Simulation summary

* chalcostibite copper antimony disulphide: r²SCAN+D4 shear modulus 31 GPa, Young's modulus 77 GPa
* o-hafnium dioxide (Pca2_1): r²SCAN+rVV10 shear modulus 122 GPa, Young's modulus 310 GPa [experiment: HfO2 (P21/c): shear modulus = 109.2 GPa (powder, sonic resonance at room temperature); HfO2 (monoclinic, P21/c): Young's modulus = 246 GPa (ceramic, 298 K)]
* Co5Ga6 (Immm): PBEsol shear modulus 86 GPa, Young's modulus 223 GPa
* MoCrC (P2_1/c): PBEsol shear modulus 148 GPa, Young's modulus 382 GPa
* Sr2Ca2Bi2O (I4/mmm): r²SCAN+rVV10 shear modulus 33 GPa, Young's modulus 81 GPa
* Sc4Ag3Al (P4/mmm): r2SCAN shear modulus 36 GPa, Young's modulus 96 GPa
* CuCd2GaSe4 (Pmn2_1): r2SCAN shear modulus 21 GPa, Young's modulus 55 GPa
* Mn5Fe5Ga2 (C2/m): r2SCAN shear modulus 55 GPa, Young's modulus 144 GPa
* CaAgBi (P6_3/mmc): r2SCAN shear modulus 21 GPa, Young's modulus 54 GPa
* ScMg2Pt (Cmcm): r2SCAN shear modulus 30 GPa, Young's modulus 80 GPa
* Pd4Cu5Ge (P-1): r2SCAN shear modulus 54 GPa, Young's modulus 147 GPa
* CaNi31 (I4/mmm): r2SCAN shear modulus 87 GPa, Young's modulus 228 GPa
* SrAg5 (P6/mmm): r²SCAN+rVV10 shear modulus 28 GPa, Young's modulus 74 GPa
* Ta2MoS6 (Cm): r²SCAN+rVV10 shear modulus 35 GPa, Young's modulus 87 GPa
* TiTe4 (P4/mcc): r²SCAN+rVV10 shear modulus 24 GPa, Young's modulus 58 GPa
* Ba3La2(CO3)5F2 (C2/m): r2SCAN shear modulus 33 GPa, Young's modulus 87 GPa
* Sc4Sb2O (I4/mmm): r²SCAN+rVV10 shear modulus 44 GPa, Young's modulus 113 GPa
* HfVAs (Pnma): r2SCAN shear modulus 98 GPa, Young's modulus 238 GPa
* Cs2Pd3Se4 (Fmmm): r2SCAN shear modulus 9 GPa, Young's modulus 24 GPa
* Ir2Cu (P-3m1): r2SCAN shear modulus 146 GPa, Young's modulus 375 GPa
* Sc4As3S (Cmmm): r2SCAN shear modulus 66 GPa, Young's modulus 160 GPa
* ZnFe2V3O11 (P-1): r²SCAN+U shear modulus 39 GPa, Young's modulus 103 GPa
* Y3GaC (Pm-3m): r2SCAN shear modulus 71 GPa, Young's modulus 167 GPa
* PtTe2 (P-3m1): r²SCAN+rVV10 shear modulus 35 GPa, Young's modulus 87 GPa